Calculated properties

| compound | space group | case | functional | remark | result | experiment |
|---|---|---|---|---|---|---|
| Zn₃S₂Te | P3m1, trigonal | - | PBEsol | - | elastic stiffness constant C33 124.2 GPa; elastic stiffness constant C44 24.83 GPa; Poisson's ratio (Hill) 0.302; longitudinal wave speed c_L in a polycrystal 4.628 km s⁻¹; speed of sound (shear waves, polycrystal) 2.465 km s⁻¹; Debye temperature from elastic constants 292.7 K | - |
| Zr₃S₂Se₄ | P3̄m1, trigonal | (0001) biaxial strain, ε = -1% | HSE06+D3(BJ) | - | volume 22.6 Å³ per atom | - |
| RuSi | C2/m | - | HSE06 | - | volume 14.4 Å³ per atom | - |
| CaPdGa₂Ge | I4mm, tetragonal | - | HSE03 | without LO-TO splitting | highest-frequency Γ mode without LO–TO splitting 234 cm⁻¹ | - |
| Zr₂MgAl | Pmmm, orthorhombic | constrained to the Zr₂ZnAl lattice | PBEsol | - | λ_ep 0.451; conduction-electron mean free path at room temperature 4.952 nm | - |
| LiIrGa₂ | Fm3̄m, cubic | - | HSE06 | - | computed band-gap energy 0.00 eV | band gap = 0 eV (a metal, no gap) |
| Ba₂Ag₃In | Cm, monoclinic | - | OFR2 | - | D(E) averaged from about 0.2 eV below to about 0.2 eV above E_F 0.627 states/eV per atom | - |
| BaMnAs | P4/nmm | - | LDA | - | magnetic moment 0.61 μB per atom | - |
| AuInPd₂ | Pmm2, orthorhombic | - | PBEsol | - | ρ_calc 13.24 g/cm3; average distance from each atom to its closest neighbor 2.759 angstrom; a-axis lattice constant 2.994 angstrom; unit cell dimension b 3.917 angstrom; c 5.611 angstrom; average distance from the Pd site to its first coordination shell 2.893 angstrom | - |
| Ga₅NAs₄ | Imm2, orthorhombic | - | PBEsol | - | K_0 79 GPa | - |
| Sr₃AsBr₃ | Pm3̄m, cubic | constrained to the Sr₃SbBr₃ lattice | HISS | without LO-TO splitting | highest-frequency Γ mode without LO–TO splitting 128 cm⁻¹ | - |
| Zr₃GeO₈ | C2/m, monoclinic | - | PBEsol | - | CBM effective mass 0.63 m_e | - |
| CsNaH₂ | R3m, rhombohedral | - | PBEsol | - | CBM effective mass 0.40 m_e | - |
| ZrVWSi6 | Fmm2 | - | HSE06 | doubtful: it includes the strain energy of another functional's geometry | formation energy from the elements -0.33 eV/atom | - |
| Al₃PAsSb | C222₁, orthorhombic | - | PBEsol | doubtful | static relative permittivity 12.2 | - |
| Sr₂Ag₂PSb | Amm2, orthorhombic | - | r²SCAN | - | D(E) averaged from about 0.4 eV below to about 0.4 eV above E_F 0.056 states/eV per atom | - |
| Hg₄MnSe₂Te₃ | Imm2, orthorhombic | - | HISS | not the ground state | largest atomic spin magnetic moment 4.695 Bohr magnetons | - |
| Nb₂W₂MoC₅ | P3m1, trigonal | - | rSCAN | - | computed band-gap energy 0.00 eV | - |
| In₃Al₂P₃As₂ | R3m, rhombohedral | - | PET-OMat-S+D3(BJ) (machine-learned potential) | - | modulus of rigidity (Hill average) 33.41 GPa; Hill-averaged Young's modulus 86.04 GPa; elastic stiffness constant C11 117.3 GPa; elastic stiffness constant C12 45.06 GPa; elastic stiffness constant C13 37.58 GPa; elastic stiffness constant C33 132.8 GPa | - |
| VFeRhPt | Pmmm, orthorhombic | +0.5% [001] uniaxial strain | r²SCAN | doubtful | wavenumber of the lowest-lying optical phonon at the Brillouin zone centre (negative if imaginary) 114.3 cm⁻¹ | - |
| Ba₂HfS₂Se₂ | I4/mmm, tetragonal | - | TASK | doubtful | CBM effective mass 0.30 m_e | - |
| TaAu5 | P-62m | - | PET-MAD-S 1.6 (machine-learned potential) | - | K_0 156 GPa | - |
| In₃GaAlSb₅ | R3m, rhombohedral | - | PBEsol | - | Debye temperature from elastic constants 215.9 K | - |
| RbO | Immm, orthorhombic | - | PBEsol | - | computed band-gap energy 1.82 eV | - |